Computed values

C14H14N4O6 (P-1), at 0.5 GPa by MS0 → calculated bandgap energy 2.5 eV
Sr2LaNbO6 (C2/m, no. 12), on the lattice of Ba2LaNbO6 by PBEsol → calculated bandgap energy 3.1 eV
Hf3Si5C8 (P3m1) by r²SCAN → volume per atom 12 Å³/atom
Zn2InSb2 (I4/mmm), +1.2% biaxial strain in the (110) plane by r²SCAN+SOC → near-Fermi-level density of states (DOS, window half-width ≈ 0.2 eV) 0.307 states/eV per atom, E(ε) − E(0) 0.365 meV atom⁻¹, average in-plane stress (σ_xx + σ_yy)/2 (tensile > 0) 0.270 GPa
VPtS3Se (Pm, no. 6) by r²SCAN+rVV10 → total magnetic moment per atom 0.2 μ_B/atom
BaIr2Ga5 (Immm, no. 71) by SevenNet-0 (machine-learned potential) → E_f -0.5 eV per atom
Pd3Cu3Au2 (Cmmm, no. 65) by r²SCAN → maximum first-shell bond length around copper 2.833 Å
C30H12O4 (P-1) by rVV10 (remark: doubtful) → hole effective mass m_h* harmonically averaged over directions 2.155 mₑ
CsRbLi2Br4 (Imm2), +1.2% shear strain between [100] and [010] by PBEsol (remark: doubtful) → hole effective mass m_h* harmonically averaged over directions 1.129 mₑ
BeHgSi2As4 (I-4, no. 82) by LDA → hole effective mass m_h* harmonically averaged over directions 0.146 mₑ
Y2C electride (R-3m, no. 166), +0.75% biaxial strain in the (10-10) plane by PBEsol → volume per atom 23 Å³/atom [observed: unstrained Y2C (R-3m): volume = 22.71 Å³/atom (diffraction)]
KNbS3 (Amm2, no. 38), -2.4% uniaxial strain along [001] by optPBE-vdW (remark: doubtful: it relaxed to a cell whose proportions differ from the given one's by over 8%) → E(ε) − E(0) 0.635 meV atom⁻¹, σ (uniaxial, tension positive) -0.235 GPa
Fe5RuPd4 (Cmmm, no. 65), -1% biaxial strain in the (100) plane by PBEsol → maximum first-shell bond length around iron 2.706 Å, strain along the (100) plane normal 1.213 %
Nb5Ga2C3 (R-3m, no. 166) by PET-OMat-S (machine-learned potential) → E_f -0.6 eV per atom
Fe2Si8As3P5 (P1), P1 order with 42% unlike pairs by HSE06 → calculated density 4.007 g/cc, nearest-neighbor distance averaged over all atoms 2.261 Å, a 6.111 Å, lattice parameter b 6.290 Å, unit-cell edge length c 8.625 Å
GaBiSe2 (R-3m, no. 166) by MACE-MPA-0 (machine-learned potential) → bulk modulus B 35 GPa
La2NiAl4Ge2 (I4/mmm, no. 139) by PET-OMat-S (machine-learned potential) → stiffness matrix element C44 43.99 GPa, polycrystalline Poisson's ratio ν (Hill average) 0.213, longitudinal wave velocity of the polycrystalline aggregate 5.121 km s⁻¹, polycrystalline shear wave velocity 3.093 km s⁻¹, θ_D^el 372.4 K
Pt5RuZn4 (P4/mmm, no. 123) by PBEsol+SOC → near-Fermi-level density of states (DOS, window half-width ≈ 0.2 eV) 0.578 states/eV per atom
Fe3PtCo4 (P4/mmm, no. 123) by PBEsol → calculated density 10.84 g/cc, nearest-neighbor distance averaged over all atoms 2.414 Å, a 5.717 Å, unit-cell edge length c 2.806 Å, average Co-site bond length (12 nearest neighbors) 2.558 Å
CrNi2Ga (P4/mmm, no. 123) by HISS → near-Fermi-level density of states (DOS, window half-width ≈ 0.2 eV) 0.311 states/eV per atom, near-E_F spin polarization 13.71 %, highest spin moment of any atom 3.627 Bohr magnetons
Ti2Nb2Si3 (R-3m, no. 166) by r²SCAN → calculated density 5.099 g/cc, nearest-neighbor distance averaged over all atoms 2.551 Å, a 4.015 Å, unit-cell edge length c 25.60 Å, average Si-site bond length (6 nearest neighbors) 2.579 Å
Ba2N (R-3m, no. 166) by rVV10 → lowest zone-centre optic mode frequency (negative when imaginary) 59.85 cm^-1
FeGaI6 (Cm, no. 8) by PBEsol0 → highest spin moment of any atom 3.826 Bohr magnetons
BaVAsO6 (P-31c, no. 163) by PET-MAD-S 1.6+D3(BJ) (machine-learned potential) → polycrystalline shear wave velocity 3.033 km s⁻¹, θ_D^el 423.7 K
Ta5Co (P4/mmm, no. 123) by r²SCAN-L → near-Fermi-level density of states (DOS, window half-width ≈ 0.2 eV) 0.987 states/eV per atom
BaLaPt4 (F-43m, no. 216) by PBEsol → a 7.809 Å, calculated density 14.74 g/cc, nearest-neighbor distance averaged over all atoms 2.917 Å
Pb5CdSeTe5 (P3m1), -2.4% biaxial strain in the (0001) plane, other dimensions held by HSE06 → calculated bandgap energy 0.8 eV
Rb2AgCuTe2 (P-6m2) by PBEsol → CBM effective mass 0.07 mₑ
LaGaAsBi (C222_1, no. 20), at 2 GPa by PET-OMat-S (machine-learned potential) → volume per atom 26 Å³/atom
ScMnGe (I4/mmm, no. 139) by r²SCAN → polycrystalline Poisson's ratio ν (Hill average) 0.195, longitudinal wave velocity of the polycrystalline aggregate 5.578 km s⁻¹, polycrystalline shear wave velocity 3.434 km s⁻¹, θ_D^el 431.4 K
WAu4 (I4/m, no. 87) by PET-MAD-S 1.6 (machine-learned potential) → volume per atom 17 Å³/atom
TaWMo2Co12 (P-6m2, no. 187), -2% biaxial strain in the (0001) plane by MACE-MPA-0 (machine-learned potential) → volume per atom 11 Å³/atom